First-principles data

With r²SCAN, we obtain for B3C5U4 (Pmm2) (+2.4% uniaxial strain along [100]) a cell volume per atom of 11.7 Å3/atom.

Calculations on As3B3InSb (P1) with r²SCAN yield a cell volume per atom of 18.1 Å3/atom.

Calculations on Ir8Li3HgGe4 (I4/mmm) with r2SCAN+SOC yield a cell volume per atom of 13.9 Å3/atom.

With GGA-PBEsol, we obtain for cubic double perovskite barium zinc tungstate a cell volume per atom of 13.2 Å3/atom. Experiment gives Ba2ZnWO6 (Fm-3m) a volume of 13.37 Å³/atom (diffraction).

With r²SCAN, we obtain for AgCu2Al (Pm) (-1.2% uniaxial strain along [010]) a cell volume per atom of 13.8 Å3/atom.

With WC, we obtain for In2Se (diindium selenide) (Pn-3m) a cell volume per atom of 48.3 Å3/atom.

With r²SCAN, we obtain for Ba2Na2O2S4U (P-1) a cell volume per atom of 23.4 Å3/atom. Measurements on it find a volume of 22.92 Å³/atom (100 K, diffraction).

Calculations on ordered Pd2AgMg0.5Zn0.5 (P4/mmm) with HSE yield a cell volume per atom of 15.6 Å3/atom.

Calculations on PbPd7 (Fm-3m) (at 6 GPa) with BEEF-vdW yield a cell volume per atom of 16.1 Å3/atom.

With MS-B86bl, we obtain for AuC2GeMo4 (P-6m2) a cell volume per atom of 13.5 Å3/atom.

With r²SCAN, we obtain for MnPt (platinum manganese) (Amm2) (remark: not the ground state) a cell volume per atom of 15.3 Å3/atom. When MnPt (P4/mmm) is measured, the volume is 14.66 Å³/atom (diffraction).

Calculations on C9H5N (P-1) (at 1.5 GPa) with PBEsol+D3 yield a cell volume per atom of 9.3 Å3/atom. As measured, C9H5N (P-1) at ambient pressure has a volume of 11.28 Å³/atom (120 K, diffraction).